GGA-PBE gives cubic barium zirconate (P = 3 GPa) (remark: without LO-TO splitting) a highest Γ-point phonon frequency of 493 cm^-1. Experimentally, BaZrO3 (cubic perovskite, Pm-3m) at ambient pressure has a highest zone-centre phonon of 516 cm⁻¹ (single crystal, infrared reflectivity with Kramers-Kronig analysis). GGA-PBEsol gives cubic TiNb3Li4 (Im-3m) (biaxial ε∥ = -1%, (111) plane) (remark: without LO-TO splitting) a highest Γ-point phonon frequency of 496 cm^-1.